Computed values

cubic BaCrNbO6Sr [F-43m, no. 216], (001)-layered antiferromagnetic order by HSE06 hybrid DFT => calculated VBM–CBM gap 3.42 eV
tetragonal AsCsNa2Se4 [I-42m, no. 121] by AK13 => hole effective mass m_h* harmonically averaged over directions 2.395 mₑ
trigonal Bi2RbTlZn2 [P-3m1, no. 164] by PET-OMat-S (machine-learned potential) => cell volume per atom 34.6 A^3/atom
Ti2Fe2Ir2SnAl [P-4m2], -3% uniaxial strain along [110] by r2SCAN meta-GGA => magnetic moment 0.13 μ_B/atom
trigonal OTi6 [P-31m, no. 162], uniaxially strained by +2% along [0001] by r2SCAN meta-GGA => cell volume per atom 15.4 A^3/atom [measured: unstrained OTi6 (P-31m): volume = 15.43 Å³/atom (diffraction)]
HgMoF6 [P63/mmc] by PET-MAD-S 1.6 (machine-learned potential) (remark: doubtful: it includes the strain energy of another functional's geometry) => formation energy from the elements -2.32 eV per atom
Ge3Si2C [Cm], at 6 GPa by DFT (PBEsol) => cell volume per atom 16.7 A^3/atom
monoclinic CsSe2Ti [C2/c, no. 15] by r2SCAN meta-GGA => D_calc 3.912 g/cc, average nearest-neighbor distance ⟨d_NN⟩ 2.797 Å, unit-cell parameter a 7.854 Å, b-axis length 12.93 Å, unit-cell parameter c 6.132 Å, conventional-cell β 112.5 degrees
orthorhombic Pt3Sb2Sn [Cmcm, no. 63] by DFT (PBEsol) => calculated VBM–CBM gap 0.00 eV
monoclinic BrINa [Cm, no. 8] by HISS (remark: doubtful) => electron band mass 0.35 mₑ
NiCu2Sn4 [R-3m] by MACE-MPA-0 (machine-learned potential) => cell volume per atom 20.1 A^3/atom
TiFeCoGe [F-43m] by DFT-LDA => formation energy from the elements -0.59 eV per atom
rock-salt nickel oxide, (001) biaxial strain, ε = +0.8% by rigid-ion Morse (force field) (remark: not the ground state) => cell volume per atom 9.3 A^3/atom [measured: unstrained NiO (Fm-3m): volume = 9.12 Å³/atom (diffraction)]
CSe2 [Cmce] by HSE06 hybrid DFT => calculated direct gap E_g,dir 2.805 eV, median photon energy of the optical transitions 4.296 eV
Ag3PSe4 [Pmn21], +0.8% biaxial strain in the (100) plane by HSE06 hybrid DFT (remark: doubtful: this method may have relaxed the cell to another structure than the given one) => calculated VBM–CBM gap 1.31 eV
HfTaTeSSe2 [C2/m], +1.6% biaxial strain in the (010) plane by HSE06+D3(BJ) => average DOS within approximately ±0.4 eV of the Fermi level 0.281 states/eV per atom
Al2GeSe [I-42d] by HSE06 hybrid DFT => unit-cell parameter a 5.726 Å, unit-cell parameter c 11.59 Å, D_calc 3.595 g/cc, average nearest-neighbor distance ⟨d_NN⟩ 2.462 Å, min. Ge–1NN distance 2.435 Å, longest center-to-vertex distance in the Ge coordination polyhedron 2.435 Å
hexagonal ordered ScP0.5Sb0.5 [P6_3/mmc, no. 194], in the unit cell of Sc2PBi by TM => average DOS within approximately ±0.2 eV of the Fermi level 0.532 states/eV per atom
tetragonal Ge2RuV5 [P-4m2, no. 115], uniaxially strained by -1.6% along [100] by HSE06 hybrid DFT => calculated VBM–CBM gap 0.00 eV
rhombohedral BiNa2S6Ta [R-3, no. 148] by DFT (PBEsol) => cell volume per atom 22.8 A^3/atom
cubic AuMn [Pm-3m, no. 221] by HSE06 hybrid DFT (remark: doubtful: the cell's symmetry or starting geometry may have kept it from a lower structure) => average DOS within approximately ±0.4 eV of the Fermi level 0.305 states/eV per atom, max. atomic spin moment m_s 4.432 μ_B [measured: AuMn (phase not stated): ordered moment = 4.6 μB (for Mn, neutron diffraction)]
rhombohedral Ta5Ti2 [R-3m, no. 166], in the unit cell of Ti2Mo5 by r2SCAN meta-GGA => average DOS within approximately ±0.2 eV of the Fermi level 1.385 states/eV per atom
tetragonal GaPd6W [P4/mmm, no. 123], (100) biaxial strain, ε = -2% by r2SCAN meta-GGA => unit-cell parameter c 7.685 Å, D_calc 12.73 g/cc, average nearest-neighbor distance ⟨d_NN⟩ 2.695 Å, min. Pd–1NN distance 2.678 Å, longest center-to-vertex distance in the Pd coordination polyhedron 2.792 Å, perpendicular strain ε_⊥ along the (100) normal 2.215 %
orthorhombic Mg3Se2Te [Immm, no. 71], (010) biaxial strain, ε = -1% by HSE06 hybrid DFT => calculated direct gap E_g,dir 1.600 eV, hole effective mass m_h* harmonically averaged over directions 0.438 mₑ, elastic strain energy 1.896 meV atom⁻¹, average in-plane stress (σ_xx + σ_yy)/2 (tensile > 0) -1.360 GPa